At the r2SCAN level, Ag₂Au₂SnPbO₄ (C2, No. 5) ((001) biaxial strain, ε_∥ = +1%, ε_⊥ = 0) shows a mean distance to the nearest neighbour of 2.102 Å, a shortest distance from O to its first shell of neighbours of 2.047 Å and a longest distance from O to its first shell of neighbours of 2.340 Å.
According to r2SCAN, Li2AgInCl6 (R3) has a mean electron effective mass of 0.53 m_e.
According to r2SCAN, TiPdGe (P6̄2m, No. 189) (+1% [112̄0] uniaxial strain, lateral dimensions fixed) has a mean distance to the nearest neighbour of 2.568 Å, a shortest distance from Ge to its first shell of neighbours of 2.483 Å and a longest distance from Ge to its first shell of neighbours of 2.740 Å.
According to PET-MAD-S 1.6+D3(BJ) (machine-learned potential), In6PSb5 (C222) (+4.5% shear strain between [100] and [010]) has an energy relative to the unstrained cell of 5.877 meV/atom and a shear stress of 1.293 GPa.
At the PBEsol level, TiO₂-B (+1% uniaxial deformation along [001]) shows a volume of 11.9 Å³/atom. Experimentally, unstrained TiO2 (P42/mnm) has a volume of 10.41 Å³/atom (diffraction).
At the r2SCAN+D3(BJ) level, CuAgGa₂Br₈ (C2, No. 5) (remark: without LO-TO splitting) shows a highest zone-center phonon frequency of 277 cm-1.
According to r2SCAN, Sr₂PbSnO₆ (P2₁/c, No. 14) (8 GPa) has a volume of 13.3 Å³/atom.
At the PBEsol level, Mo2P3 (P-6m2) (+2.25% biaxial strain in the (0001) plane, other dimensions held) shows a density of states within about 0.2 eV of the Fermi level of 0.227 states/eV per atom, an energy relative to the unstrained cell of 16.30 meV/atom and a mean in-plane stress, positive in tension of 7.240 GPa.